Task: estimate the HSE result for CdZnO2 (space group P3m1) (+2% biaxial strain in the (0001) plane).
Answer: computed band gap 1.50 eV

Q: What does GGA-PBEsol give for Ni4Si3Ge (space group Pm) (+3% uniaxial strain along [100])?
A: The computed band gap is 0.00 eV.

Task: estimate the DFT-LDA result for WMoS2Te2 (space group P-6m2) (+3% (0001) biaxial strain).
Answer: computed band gap 0.00 eV

Task: estimate the HSE06@PBE result for 4H-GeC (relaxed from P63mc).
Answer: computed band gap 2.98 eV

Task: estimate the HSE06@PBE result for Cs2Pt3S2Se2 (space group Fmm2) (uniaxially strained by +1.5% along [100]).
Answer: computed band gap 2.40 eV

Q: What does r²SCAN give for CrWVO6 (space group P-42_1m)?
A: The computed band gap is 0.00 eV.

Q: What does DFT-LDA give for sphalerite ZnTe?
A: The computed band gap is 0.84 eV.
As measured, it has a band gap of 2.28 eV (zincblende, 300 K).

Task: estimate the r²SCAN result for Al2AsSb (space group P-4m2) (-3% uniaxial strain along [100]).
Answer: computed band gap 0.85 eV

Q: What does HSE06@PBE give for SrO (space group P63/mmc) (started as P63/mmc)?
A: The computed band gap is 4.23 eV.
Measurements on SrO (Fm-3m) find a band gap of 5.7 eV.

Task: estimate the HSE06@PBE result for moissanite-6H (SiC) (-1% (0001) biaxial strain).
Answer: computed band gap 2.93 eV
In experiments on unstrained SiC (6-layer polytype, P63mc), the band gap is 3.02 eV (an indirect gap, less the exciton's binding energy, at 4.2 K, by photoluminescence).

Task: estimate the MS2 result for ZrTaGe2 (space group Pmmm).
Answer: computed band gap 0.00 eV

Q: What does r²SCAN give for Cu4SnAs4 (space group P-43m)?
A: The computed band gap is 0.00 eV.

Q: What does DFT-LDA give for Ti2SiPb (space group P-6m2) (with the lattice vectors of Ti2SiGe)?
A: The computed band gap is 0.00 eV.

Q: What does GW (G0W0 from PBE) give for CdI2-type HfS2 (+1% (0001) biaxial strain)?
A: The computed band gap is 1.85 eV.
Experimentally, unstrained HfS2 (P-3m1) has a band gap of 2.06 eV (20 K, transmittance and thermoreflectance).

Q: What does HSE06@PBE give for CdSn3Zn2O6 (space group P4mm)?
A: The computed band gap is 1.45 eV.

Q: What does PW91 give for Ti2VPtSi4 (space group Pm) (at p = 4 GPa)?
A: The computed band gap is 0.00 eV.

Q: What does GGA-PBEsol give for Hf9Zr (space group P-6m2)?
A: The computed band gap is 0.00 eV.

Task: estimate the HSEsol result for half-Heusler TiNiSi.
Answer: computed band gap 1.01 eV

Task: estimate the HSE06@PBE result for Ba3AsPO8 (space group R3m).
Answer: computed band gap 6.40 eV

Task: estimate the HSE06@PBE result for 2H-WSe2.
Answer: computed band gap 1.26 eV
Experiment gives WSe2 (P63/mmc) a band gap of 1.2 eV (layer-type).

Task: estimate the AM05 result for YIn3N4 (space group Pmmm).
Answer: computed band gap 0.00 eV

Q: What does GW (G0W0 from PBE) give for Sc2AlN3 (space group I4/mmm)?
A: The computed band gap is 1.32 eV.

Q: What does GGA-PBE give for Pb2ZrSnSe6 (space group Cm) (+2.25% [100]/[010] shear strain)?
A: The computed band gap is 0.71 eV.

Q: What does PBE0@PBE give for orthorhombic perovskite NaZnF3?
A: The computed band gap is 7.25 eV.